| formula | symmetry | experimental value | functional | remark | result |
|---|---|---|---|---|---|
| Ag₂SrGeSe₂S₂ | C2, #5 | - | HSE | - | electronic part of the relative permittivity (εel) 6.16; RI 2.48; linear birefringence 0.253; reflectance in the transparent region below the gap 0.181; electronic polarizability 29.2 Å³ per formula unit |
| CuK₂Sb | Cmcm, #63 | - | HSE | - | electronic part of the relative permittivity (εel) 5.92; RI 2.43; linear birefringence 0.378; reflectance in the transparent region below the gap 0.174; electronic polarizability 18.8 Å³ per formula unit |
| Ag₂Ba₂SeSF₂ | P4mm, #99 | - | HSE | - | electronic part of the relative permittivity (εel) 4.70; RI 2.17; linear birefringence 0.241; reflectance in the transparent region below the gap 0.136; electronic polarizability 23.0 Å³ per formula unit |
| Ruddlesden–Popper Sr3Ti2O7 | I4/mmm | electronic permittivity = 4.7 (powder, infrared reflectivity fit) | r²SCAN | - | electronic part of the relative permittivity (εel) 4.91; ionic dielectric constant 128; RI 2.22; linear birefringence 0.046; reflectance in the transparent region below the gap 0.143; electronic polarizability 20.9 Å³ per formula unit |
| V₂Ca₃O₈ | C2/m, #12 | V2Ca3O8 (R3c): refractive index = 1.89 (single crystal, about 2% Nd) | r²SCAN | has imaginary modes | electronic part of the relative permittivity (εel) 3.69; RI 1.92; linear birefringence 0.062; reflectance in the transparent region below the gap 0.099; electronic polarizability 19.0 Å³ per formula unit; highest polar longitudinal optical phonon frequency 1011 cm-1 |
| Li₆Si₂O₇ | P4̄2₁m, #113 | - | HSE | - | electronic part of the relative permittivity (εel) 2.52; RI 1.59; linear birefringence 0.006; reflectance in the transparent region below the gap 0.051; electronic polarizability 11.5 Å³ per formula unit |
| NbTi₃O₈ | C2/m, #12 | - | r2SCAN+U and HSE06 | has imaginary modes | electronic part of the relative permittivity (εel) 6.41; RI 2.53; linear birefringence 0.473; reflectance in the transparent region below the gap 0.188; electronic polarizability 20.1 Å³ per formula unit; highest polar longitudinal optical phonon frequency 824 cm-1 |
| γ-LiIO₃ | - | LiIO3 (P63): electronic permittivity = 3.61 (in the basal plane, measured optical dielectric tensor); LiIO3 (hexagonal, P63): refractive index = 1.883 (at 633 nm); LiIO3 (α, P63): size of the birefringence = 0.1406 (single crystal, at 1060 nm) | HSE | - | electronic part of the relative permittivity (εel) 3.04; RI 1.74; linear birefringence 0.135; reflectance in the transparent region below the gap 0.073; electronic polarizability 6.88 Å³ per formula unit |